rSCAN run on FeTe (P6₃/mmc) finished: cell volume per atom = 20 Å³ per atom [experimental value: volume = 17.67 Å³/atom (diffraction)]
r²SCAN run on orthorhombic NiGe (Pnma), -1.5% [001] uniaxial strain, lateral dimensions fixed finished: mean distance to the closest neighbouring atom = 2.316 Å, shortest bond length from Ni to its first coordination sphere = 2.316 Å, maximum first-shell Ni–neighbour separation r_max = 2.773 Å
PET-MAD-S 1.6+D3(BJ) (machine-learned potential) run on InAlSbAs (P3m1) finished: G_Hill = 25.67 GPa, polycrystalline Young's modulus (Hill) = 66.68 GPa, elastic constant C11 = 93.37 GPa, elastic constant C12 = 41.87 GPa, elastic constant C13 = 28.11 GPa, elastic constant C33 = 114.1 GPa
PET-OMAD-S (machine-learned potential) run on Li₂Ba₂AsBi (Amm2) finished: compression modulus = 31 GPa
SevenNet-l3i5 (machine-learned potential) run on TiV₅Cr₂ (I4/mmm) finished: elastic constant C44 = 32.05 GPa, ν_VRH = 0.407, longitudinal acoustic velocity (polycrystalline average) = 6.199 km/s, transverse sound velocity v_t of the polycrystalline aggregate = 2.460 km/s, Debye temperature from elastic wave velocities = 350.6 K
r²SCAN run on CuAgAsO₃ (Pc) (remark: doubtful) finished: average electronic part of the relative permittivity = 6.000, direction-averaged n(0) = 2.450
GGA-PBEsol run on Y₃Co₇Pt₂ (R3̄m) finished: heat of formation = -0.3 eV atom⁻¹
r²SCAN run on TaPt₆Ga (P4/mmm) finished: elastic constant C33 = 345.9 GPa, elastic constant C44 = 105.3 GPa, ν_VRH = 0.334, longitudinal acoustic velocity (polycrystalline average) = 4.436 km/s, transverse sound velocity v_t of the polycrystalline aggregate = 2.216 km/s, Debye temperature from elastic wave velocities = 297.9 K
vdW-DF run on C₂H₈IN (C2/m) finished: average electron effective mass = 0.87 mₑ
GGA-PBEsol run on TiFe₄In (F4̄3m), biaxially strained by +1.6% in the (111) plane (remark: doubtful) finished: theoretical band gap = 0.0 eV
PET-OMAD-S (machine-learned potential) run on B₄NP₂As (P3m1) finished: heat of formation = -0.2 eV atom⁻¹
GGA-PBEsol run on anatase TiO₂ finished: static dielectric constant = 49 [experimental value: static permittivity = 31 (anatase, 298 K, at 1 MHz)]
PET-OMat-S (machine-learned potential) run on ScAgCu₄ (F4̄3m) finished: longitudinal acoustic velocity (polycrystalline average) = 4.536 km/s, transverse sound velocity v_t of the polycrystalline aggregate = 2.277 km/s, Debye temperature from elastic wave velocities = 314.1 K
r²SCAN run on Nb₈V (I4/mmm), -1.6% uniaxial deformation along [001] finished: mean strain normal to the load axis = 0.582 %
r²SCAN run on KUF₆ (R3̄) finished: cell volume per atom = 16 Å³ per atom
rev-vdW-DF2 run on MoTi4N5 (I4/mmm) finished: theoretical band gap = 0.0 eV